First-principles data

| Compound | Space group | System | Functional | Result | lab value |
|---|---|---|---|---|---|
| CaMg<sub>4</sub>La | F-43m | - | MACE-MPA-0 (machine-learned potential) | lowest zone-centre optic mode frequency (negative when imaginary) 98.95 1/cm | - |
| indium monotelluride | P6<sub>3</sub>/mmc | - | PET-OMat-S+D3(BJ) (machine-learned potential) | lowest zone-centre optic mode frequency (negative when imaginary) 16.99 1/cm | - |
| AlBNAs | P-6m2 | - | PBE+D3 | lowest zone-centre optic mode frequency (negative when imaginary) 46.70 1/cm | - |
| CaHgOS | P6<sub>3</sub>mc | +1.6% biaxial strain in the (0001) plane | SevenNet-0 (machine-learned potential) | lowest zone-centre optic mode frequency (negative when imaginary) 26.24 1/cm | - |
| YSc<sub>2</sub>InN<sub>4</sub> | R-3m | -1.2% uniaxial strain along [0001] | GGA-PBEsol | lowest zone-centre optic mode frequency (negative when imaginary) 99.33 1/cm; mean clamped-ion dielectric constant 10.14; orientationally averaged refractive index in the long-wavelength limit 3.185 | - |
| cubic lead titanate | - | - | PET-OMat-S+D3(BJ) (machine-learned potential) | lowest zone-centre optic mode frequency (negative when imaginary) -167.8 1/cm | - |
| KLuSTe | R3m | - | GGA-PBE | lowest zone-centre optic mode frequency (negative when imaginary) 84.93 1/cm | - |
| cadmium thiogallate | Fd-3m | - | GGA-PBEsol | lowest zone-centre optic mode frequency (negative when imaginary) 67.86 1/cm; mean clamped-ion dielectric constant 7.922; orientationally averaged refractive index in the long-wavelength limit 2.815; birefringence n<sub>∥</sub> − n<sub>⊥</sub> relative to the optic axis 0.000 | CdGa2S4 (I-4): refractive index = 2.3 (in the basal plane); CdGa2S4 (I-4): electronic permittivity = 6.2 (along c, 300 K) |